DFT results

CuGaMn in P6_3/mmc, hexagonal by SevenNet-0 (machine-learned potential) → elastic constant C44 27.96 GPa, Poisson's ratio (Hill average) 0.302, longitudinal speed of sound in a polycrystal 4.176 km/s, transverse speed of sound in a polycrystal 2.223 km/s, elastic Debye temperature 311.4 K
CaGaPdZn in R3m, rhombohedral by SevenNet-0 (machine-learned potential) → elastic constant C44 12.87 GPa, Poisson's ratio (Hill average) 0.362, longitudinal speed of sound in a polycrystal 3.782 km/s, transverse speed of sound in a polycrystal 1.760 km/s, elastic Debye temperature 214.4 K
Fe5Sb4 in I4/m, tetragonal by PET-OMat-S (machine-learned potential) → elastic constant C44 38.56 GPa, Poisson's ratio (Hill average) 0.324, longitudinal speed of sound in a polycrystal 3.625 km/s, transverse speed of sound in a polycrystal 1.850 km/s, elastic Debye temperature 235.2 K
Al3Pd4Ti in R-3m, rhombohedral by MACE-MPA-0 (machine-learned potential) → elastic constant C44 27.45 GPa, Poisson's ratio (Hill average) 0.426, longitudinal speed of sound in a polycrystal 4.627 km/s, transverse speed of sound in a polycrystal 1.662 km/s, elastic Debye temperature 228.5 K
OS2W in P6/mmm, hexagonal by PET-MAD-S 1.6 (machine-learned potential) → elastic constant C44 36.51 GPa, highest zone-centre vibration of the computed cell 562.4 cm⁻¹, Poisson's ratio (Hill average) 0.243, longitudinal speed of sound in a polycrystal 6.314 km/s, transverse speed of sound in a polycrystal 3.679 km/s, elastic Debye temperature 431.7 K
CdCs2MgSb2 in P-4m2, tetragonal by PET-OMat-S (machine-learned potential) → elastic constant C44 8.61 GPa, Poisson's ratio (Hill average) 0.224, longitudinal speed of sound in a polycrystal 2.568 km/s, transverse speed of sound in a polycrystal 1.532 km/s, elastic Debye temperature 150.4 K
Al2CoTi in R3m, rhombohedral by EAM (force field) (remark: doubtful: it relaxed to a cell whose proportions differ from the given one's by over 8%) → elastic constant C44 32.42 GPa, Poisson's ratio (Hill average) 0.316, longitudinal speed of sound in a polycrystal 5.742 km/s, transverse speed of sound in a polycrystal 2.979 km/s, elastic Debye temperature 397.9 K
La2S3 in R-3c, rhombohedral by HSE06 hybrid DFT → elastic constant C44 21.43 GPa, Poisson's ratio (Hill average) 0.350, longitudinal speed of sound in a polycrystal 4.542 km/s, transverse speed of sound in a polycrystal 2.181 km/s, elastic Debye temperature 236.2 K [experiment: La2S3 (β (tetragonal)): Debye temperature 320 K (calorimetric, from lattice specific heat at 70 K)]
RbBr in R3m by HSE06 hybrid DFT → elastic constant C44 7.35 GPa, Poisson's ratio (Hill average) 0.288, longitudinal speed of sound in a polycrystal 2.516 km/s, transverse speed of sound in a polycrystal 1.372 km/s, elastic Debye temperature 130.6 K [experiment: RbBr (Fm-3m): Debye temperature 136.5 K (from elastic constants, ultrasonic elastic constants at low temperature); RbBr (NaCl structure, Fm-3m): longitudinal speed of sound 2.587 km/s (polycrystal, derived from elastic constants and density, VRH average); RbBr (rock salt, Fm-3m): Poisson's ratio 0.301 (single crystal, 300 K, Hill average of measured single-crystal constants, ultrasonic pulse), transverse speed of sound 1.387 km/s (single crystal, 295 K, Hill average of single-crystal constants, ultrasonic pulse)]
As5GaIn4 in R3m, rhombohedral by PET-OMAD-S (machine-learned potential) → elastic constant C44 22.46 GPa, Poisson's ratio (Hill average) 0.292, Vickers hardness (empirical estimate) 3.899 GPa, longitudinal speed of sound in a polycrystal 3.991 km/s, transverse speed of sound in a polycrystal 2.163 km/s, elastic Debye temperature 239.0 K
Cu2MgS4Si in I-42m, tetragonal by PET-OMAD-S (machine-learned potential) → elastic constant C44 40.27 GPa, Poisson's ratio (Hill average) 0.339, longitudinal speed of sound in a polycrystal 5.843 km/s, transverse speed of sound in a polycrystal 2.881 km/s, elastic Debye temperature 365.9 K
Ga2YZn2 in I4/mmm, tetragonal by HSEsol → elastic constant C44 54.41 GPa, Poisson's ratio (Hill average) 0.271